Calculated properties

| Compound | Space group | System | Functional | Remark | Result | lab value |
|---|---|---|---|---|---|---|
| ScAlN2 | R-3m | (10-14) surface | r2SCAN+rVV10 | - | ionization potential 4.18 eV | - |
| FePdSi | P$\bar{6}$2m | - | r2SCAN | - | density 8.08 g/cm³; energy above competing phases 114 meV/atom; cohesive energy 4.82 eV/atom; states at Fermi level 0.39 per eV per atom | - |
| mercury(II) metavanadate | Pbcn | - | r2SCAN+U | - | magnetic moment 0.00 μB/atom | - |
| vanadium(V) oxide | Pmmn | - | HSE06 | - | magnetic moment 0.00 μB/atom | - |
| Ba$_{10}$Ge$_7$O$_3$ | P$\bar{6}$m2 | - | r2SCAN | - | density 5.19 g/cm³; energy above competing phases 41 meV/atom; cohesive energy 4.09 eV/atom; states at Fermi level 0.27 per eV per atom | - |
| Th$_2$Ni$_2$InBi | I$\bar{4}$2d | - | r2SCAN | - | density 10.39 g/cm³; energy above competing phases -11 meV/atom; cohesive energy 4.93 eV/atom | - |
| CaRuIr (0 0 1) surface | Imma | - | r2SCAN | - | work function 3.47 eV | - |
| RbMoBr$_4$ | P2$_1$/c | temperature: 300 | r2SCAN | - | share of the heat-carrying phonons' scattering that is by four-phonon collisions at 300 K by the Boltzmann equation in r2SCAN 21.9 %; free path beyond which half of the heat is carried at 300 K by the Boltzmann equation in r2SCAN 3.2 nm | - |
| Be$_3$SiAs$_2$Te$_2$ | P$\bar{4}$m2 | start: r²SCAN | GW (G0W0 from r2SCAN) | - | calculated band gap 1.88 eV | - |
| SrY$_2$H$_4$O$_2$ | I4/mmm | - | r2SCAN, without spin-orbit coupling, over all directions | - | electron effective mass 1.00 m_e | - |
| chalcopyrite magnesium silicon arsenide | - | - | r2SCAN | - | electronic permittivity by r2SCAN 8.69 | - |
| Li$_{16}$Cu$_5$Al$_{11}$ | F$\bar{4}$3m | - | PBEsol | - | shear modulus 42 GPa; Young's modulus 100 GPa | - |
| BaZnSnS$_4$ | Ama2 | - | r2SCAN+rVV10 | - | hydrostatic piezoelectric coefficient 0.9 pC/N; least principal strain coefficient in a field along the polar axis -1.8 pC/N; largest piezoelectric shear coefficient 5.1 pC/N; largest coupling of a shear thickness vibration 0.8 % | - |
| NaLi$_2$C$_{12}$ | P6/mmm | - | r2SCAN | - | volume 8.8 Å³/atom | - |
| Nb$_{15}$Si$_4$N$_{21}$ | P3m1 | - | r2SCAN | - | formation energy -1.26 eV/atom | - |
| Fe$_5$Ge$_6$Te$_6$ | P$\bar{3}$m1 | - | r2SCAN | - | shear modulus 17 GPa; Young's modulus 43 GPa | - |
| Cs2MgTiSi2 | P-4m2 | - | HSE06 | - | calculated least direct gap 1.00 eV | - |
| B$_8$AsP | R3m | - | MPB, on r2SCAN+rVV10 with the gap of HSE06 | the shortest wavelength that was tried | shortest wavelength at which a waveguide's dispersion is anomalous 560 nm | - |
| PbSc$_2$O$_4$ | Pnma | - | B3LYP | without LO-TO splitting | highest zone-center phonon 617 cm-1 | - |
| CsVSe2 | C2/c | - | r2SCAN | - | density 4.31 g/cm³; energy above competing phases 55 meV/atom; cohesive energy 3.79 eV/atom | - |
| CsMoBr4 | P2_1/c, No. 14 | temperature: 200 | Boltzmann equation in r2SCAN | without scattering by spins | mean lattice thermal conductivity at 200 K by the Boltzmann equation in r2SCAN 0.30 W/(m K); lattice thermal conductivity in its worst direction at 200 K by the Boltzmann equation in r2SCAN 0.17 W/(m K); ratio of the best direction's lattice thermal conductivity to the worst's at 200 K by the Boltzmann equation in r2SCAN 2.65 | - |
| MgZr$_3$C | Pm$\bar{3}$m | spin-orbit: if heavy | r2SCAN | - | phonon-limited resistivity at 300 K along the best direction in r2SCAN, with any correction for spin-orbit coupling 33.01 μΩ cm; ratio of the highest to the lowest resistivity by direction in r2SCAN, with any correction for spin-orbit coupling 1.00; phonon-limited resistivity at 77 K by Ziman's formula in r2SCAN, with any correction for spin-orbit coupling 4.95 μΩ cm; rise of the phonon-limited resistivity with temperature at 300 K in r2SCAN, with any correction for spin-orbit coupling 0.378 % per K; Drude lifetime of the electrons at 300 K in r2SCAN, with any correction for spin-orbit coupling 10.7 fs; plasma energy in r2SCAN 3.73 eV | - |
| Sn2Bi | R-3m | - | r2SCAN | - | magnetic moment 0.00 μB/atom | - |
| mercury sulfide | Pnma | - | r2SCAN+D4 | - | volume 24.9 Å³/atom | HgS (F-43m): volume 25.05 Å³/atom (diffraction) |